First-principles data

* orthorhombic Ca2PrMg4Ge4 in #71: r2SCAN meta-GGA average volume per atom 22.5 A^3/atom
* orthorhombic ZrTi2Ge in #63: r2SCAN meta-GGA average volume per atom 18.1 A^3/atom
* tetragonal Li2Tl2OBr2 in #139: rev-vdW-DF2 average volume per atom 22.9 A^3/atom
* Hg5In2Te8 in P-4m2: DFT (PBE) average volume per atom 38.0 A^3/atom
* tetragonal BaScSn in #139: r2SCAN meta-GGA average volume per atom 34.5 A^3/atom
* cubic LuIn3 in #221: DFT (PBE) average volume per atom 24.5 A^3/atom [experiment: volume 23.59 Å³/atom (diffraction)]
* CrOBr in Pmmn: r²SCAN+rVV10 average volume per atom 17.3 A^3/atom [experiment: volume 17.40 Å³/atom (diffraction)]
* cubic Y5Th3Ru8 in #221: r²SCAN+rVV10 average volume per atom 20.3 A^3/atom
* CuPt-ordered GaAs0.5P0.5: optB86b-vdW average volume per atom 21.8 A^3/atom
* SmSI-type HfNCl: rev-vdW-DF2 average volume per atom 17.1 A^3/atom
* tetragonal LiReAl in #129: r²SCAN+rVV10 average volume per atom 15.1 A^3/atom
* B2SeS in R3m: rev-vdW-DF2 average volume per atom 15.0 A^3/atom
* hexagonal LaNiSb in #194: r²SCAN+rVV10 average volume per atom 23.5 A^3/atom
* cubic Ca2NH in #227: r2SCAN meta-GGA average volume per atom 15.9 A^3/atom [experiment: volume 16.28 Å³/atom (293 K, diffraction)]
* tetragonal Ni2RhPt2 in #99: r2SCAN meta-GGA average volume per atom 13.2 A^3/atom
* orthorhombic Hf2Ga3Sb in #63: r2SCAN meta-GGA average volume per atom 19.1 A^3/atom